DFT results

BaNd2Ti3O10 in P21/m, no. 11 by r2SCAN0 (remark: it relaxed far from the starting structure) → volume 12.9 Å³/atom; vs measured: volume 12.99 Å³/atom (diffraction)
BaGa2Si2O8 in C2/c by PBE+D3 → volume 14.9 Å³/atom; vs measured: volume 14.71 Å³/atom (diffraction)
Ni3Si in Pm-3m by DFT (r2SCAN) → volume 10.4 Å³/atom
Cu2MnAl Heusler alloy in Fm-3m, no. 225 by vdW-DF2 → volume 13.9 Å³/atom; vs measured: volume 13.17 Å³/atom (diffraction)
antifluorite Mg2Pb by rev-vdW-DF2 → volume 27.1 Å³/atom; vs measured: volume 26.38 Å³/atom (293 K, diffraction)
Eu3In2P4 in Pnnm, no. 58 by DFT (r2SCAN) → volume 25.3 Å³/atom; vs measured: volume 25.59 Å³/atom (90 K, diffraction)
cubic La2O3 by HSEsol → volume 17.9 Å³/atom; vs measured: volume 18.62 Å³/atom (diffraction)
GdMnO3 in Pnma, no. 62 by optB86b-vdW → volume 11.4 Å³/atom; vs measured: volume 11.59 Å³/atom (diffraction)
MnAl2O4 spinel by HSE06+D3 (remark: D3 may have made this false) → volume 9.6 Å³/atom
ordered Ba0.6Sr0.4TiO3 in C2/m, no. 12 by DFT (PBEsol) → volume 12.2 Å³/atom
rock-salt LaSb in Fm-3m by r2SCAN0 → volume 35.2 Å³/atom; vs measured: volume 34.35 Å³/atom (diffraction)
skutterudite RhSb3 by DFT (PBEsol) → volume 24.7 Å³/atom; vs measured: volume 24.59 Å³/atom (diffraction)
NaYbS2 in R-3m by DFT (PBEsol) → volume 21.5 Å³/atom; vs measured: volume 21.68 Å³/atom (293 K, diffraction)
KInS2 in C2/c, no. 15 by MS2 → volume 28.3 Å³/atom; vs measured: volume 27.91 Å³/atom (diffraction)
hcp Co in P63/mmc by r2SCAN+rVV10 → volume 10.5 Å³/atom; vs measured: volume 11.08 Å³/atom (diffraction)
tetragonal TlSe by HSE06+D3 → volume 26.9 Å³/atom; vs measured: volume 28.02 Å³/atom (diffraction)